MnGe (space group P6/mmm), spins alternating (0001) planes by DFT-HSE06 => average volume per atom 17.5 Å^3/atom
La3B2C2N2 (space group C2/m), -0.5% biaxial strain in the (100) plane by DFT-r2SCAN => average volume per atom 15.8 Å^3/atom
Na2LiSbTe4 (space group I-4) by SevenNet-l3i5 (machine-learned potential) => average volume per atom 34.0 Å^3/atom
Li2YScTe4 (space group P2/m) by DFT-PBEsol => average volume per atom 26.2 Å^3/atom
NaSn2As2 (space group R-3m), +1.5% uniaxial strain along [1-100] by DFT-PBEsol => average volume per atom 25.6 Å^3/atom [experiment: unstrained NaSn2As2 (R-3m): volume = 25.55 Å³/atom (diffraction)]
ordered Ga0.4Al0.3In0.3P0.4Sb0.6 (space group Cm), at 3 GPa by PET-OMat-S (machine-learned potential) => average volume per atom 26.4 Å^3/atom
MgHg2S3 (space group Cc) by PET-OMAD-S (machine-learned potential) => average volume per atom 24.3 Å^3/atom
AgInS2 (space group R-3m), at 16 GPa by DFT-HSE06 => average volume per atom 17.2 Å^3/atom [experiment: AgInS2 (R-3m) at ambient pressure: volume = 19.76 Å³/atom (diffraction)]
MnFe4Pt3 (space group Pm), -1% biaxial strain in the (001) plane by SevenNet-0 (machine-learned potential) => average volume per atom 12.7 Å^3/atom
C8H8OS2 (space group P-1) by HSE06+D3 => average volume per atom 10.6 Å^3/atom [experiment: volume = 10.56 Å³/atom (123 K, diffraction)]
NbCu3Al8 (space group C222), at 12 GPa by WC => average volume per atom 14.5 Å^3/atom
Nb6FeAl2 (space group P-62m) by DFT-PBEsol => average volume per atom 16.5 Å^3/atom
AuPd3 (space group Cmmm), at 1.5 GPa by DFT-r2SCAN => average volume per atom 15.4 Å^3/atom
Co2PtNi2Al5 (space group I4mm) by DFT-PBEsol => average volume per atom 12.1 Å^3/atom
HfTi3MoS10 (space group P3m1) by rev-vdW-DF2 => average volume per atom 19.0 Å^3/atom
sodium acid fluoride (NaHF2) (space group R-3m) by DFT-HSE06 => average volume per atom 12.0 Å^3/atom [experiment: volume = 11.98 Å³/atom (diffraction)]
Ca2SbH (space group P4/nmm) by DFT-PBEsol => average volume per atom 22.1 Å^3/atom
PtNiAl2 (space group P4/mmm), P4/mmm order with 33% unlike pairs by PET-OMat-S (machine-learned potential) => average volume per atom 13.4 Å^3/atom
SrMg2Zn6 (space group Immm) by DFT-r2SCAN => average volume per atom 20.4 Å^3/atom
Cs2InCl5 (space group P4/mmm), -0.5% uniaxial strain along [100] by DFT-PBEsol => average volume per atom 34.7 Å^3/atom
hexagonal Mn3Ge (space group P6_3/mmc), +1.5% uniaxial strain along [0001] by DFT-PBEsol => average volume per atom 11.6 Å^3/atom
Zr6AlCrO2 (space group Amm2) by PET-MAD-S 1.6 (machine-learned potential) => average volume per atom 16.9 Å^3/atom
AuAgSn4 (space group Imma) by DFT-PBEsol (remark: doubtful: it relaxed to a cell whose proportions differ from the given one's by over 8%) => average volume per atom 24.8 Å^3/atom
Si6CSn4Ge (space group P1), at 4 GPa by DFT-PBEsol => average volume per atom 21.2 Å^3/atom
Sr2RhZnN (space group P4/mmm) by DFT-PBEsol => average volume per atom 21.4 Å^3/atom
ilmenite nickel titanium trioxide (space group R-3), +1% uniaxial strain along [0001] by DFT-HSE06 => average volume per atom 10.1 Å^3/atom [experiment: unstrained NiTiO3 (R-3): volume = 10.11 Å³/atom (diffraction)]
C2H4FNO (space group P-1) by r2SCAN+D3(BJ) => average volume per atom 8.5 Å^3/atom [experiment: volume = 9.67 Å³/atom (diffraction)]
LaAuZn2Si (space group Imm2) by PET-OMAD-S (machine-learned potential) => average volume per atom 18.7 Å^3/atom
In2Al4As3P3 (space group P3m1), -0.75% biaxial strain in the (0001) plane by PET-OMAD-S (machine-learned potential) => average volume per atom 23.0 Å^3/atom
NaLaTi2O6 (space group P4/mmm), -1% biaxial strain in the (100) plane by DFT-PBEsol => average volume per atom 11.4 Å^3/atom
Fe2PtNiN (space group P4/mmm), at 15 GPa by DFT-r2SCAN => average volume per atom 10.6 Å^3/atom
MnCr4Al (space group F-43m) by DFT-PBEsol => average volume per atom 11.9 Å^3/atom